At the DFT-PBEsol level, SrCa2LaNi8 (R3m, no. 160) shows a volume of 15 Å³/atom.
Experiment gives HgSe (F-43m) a volume of 28.07 Å³/atom (diffraction). According to MACE-MPA-0 (machine-learned potential), mercury selenide (Cmc21, no. 36) has a volume of 31 Å³/atom.
At the DFT-r2SCAN level, TlO3Cl (R3m, no. 160) shows a volume of 17 Å³/atom.
At the MACE-MPA-0 (machine-learned potential) level, Pt4CuSn (C2/m) shows a volume of 16 Å³/atom.
According to Stillinger-Weber (force field), Zn5S4Se (I-4, no. 82) has a volume of 21 Å³/atom.
At the SevenNet-0 (machine-learned potential) level, Mg2Sc2Ir4B (I4/mmm) shows a volume of 15 Å³/atom.
At the DFT-PBEsol level, NbRu5 (Cmmm, no. 65) shows a volume of 14 Å³/atom.
According to DFT-HSE06, Ca3MgHg4As4 (P1) has a volume of 25 Å³/atom.
At the PET-OMAD-S (machine-learned potential) level, CaCu4P2 (P42/mnm, no. 136) shows a volume of 14 Å³/atom.
At the HSE06+D3 level, Li2HfBr6 (P-31m, no. 162) shows a volume of 28 Å³/atom.
According to DFT-HSE06, MgBeHg4S6 (Cm, no. 8) has a volume of 23 Å³/atom.
At the r²SCAN+D3(BJ) level, Ti4C2O (C2/m, no. 12) shows a volume of 11 Å³/atom.
At the PET-OMat-S (machine-learned potential) level, HfPt2Pb (P4/mmm, no. 123) shows a volume of 20 Å³/atom.
At the DFT-r2SCAN level, YScPd2Ga2 (P-3m1, no. 164) shows a volume of 19 Å³/atom.
At the SevenNet-0 (machine-learned potential) level, Mg3Zn5O8 (Pm) shows a volume of 12 Å³/atom.
At the DFT-r2SCAN level, Nb8Ir (Fmmm, no. 69) shows a volume of 17 Å³/atom.
According to DFT-PBEsol, Ba2MgN6Ge6O6 (R-3, no. 148) has a volume of 15 Å³/atom.
At the DFT-r2SCAN level, Lu2MoWN6 (R3, no. 146) shows a volume of 12 Å³/atom.
According to DFT-PBEsol, NiAg7Al8 (Pm-3m, no. 221) has a volume of 16 Å³/atom.
At the DFT-r2SCAN level, Cu2ZnSiS3Se (Cm, no. 8) shows a volume of 19 Å³/atom.
According to PET-MAD-S 1.6 (machine-learned potential), MgPd3P (P21/m) has a volume of 16 Å³/atom.
At the DFT-HSE06 level, Hg2SiGeO6 (R-3) shows a volume of 10 Å³/atom.
At the DFT-PBEsol level, Zn3CoTe4O12 (P-1, no. 2) shows a volume of 12 Å³/atom.
According to DFT-r2SCAN, Ga7N3As4 (R3, no. 146) has a volume of 17 Å³/atom.
According to MACE-MPA-0 (machine-learned potential), La2Pt2PAsO2 (P4mm, no. 99) has a volume of 18 Å³/atom.
When CaAuGa (Pnma) is measured, the volume is 21.31 Å³/atom (diffraction). According to DFT-r2SCAN, CaAuGa (C2/m, no. 12) has a volume of 21 Å³/atom.
At the DFT-PBEsol level, Ag5Te2Se (C2/c, no. 15) shows a volume of 25 Å³/atom.
According to SevenNet-0 (machine-learned potential), Cs4IrS3O (P1, no. 1) (remark: not the ground state) has a volume of 34 Å³/atom.
At the DFT-r2SCAN level, Sn3TeSe3 (P21/m, no. 11) shows a volume of 30 Å³/atom.
At the MACE-MPA-0 (machine-learned potential) level, PtNiZn3 (C2/c, no. 15) shows a volume of 14 Å³/atom.
In experiments on Cu2ZnGeSe4 (I-42m), the volume is 21.73 Å³/atom (diffraction). At the BEEF-vdW level, copper zinc germanium selenide (Fmm2, no. 42) shows a volume of 23 Å³/atom.
According to DFT-r2SCAN, Cu3Ni3Sb2 (Fmmm, no. 69) has a volume of 13 Å³/atom.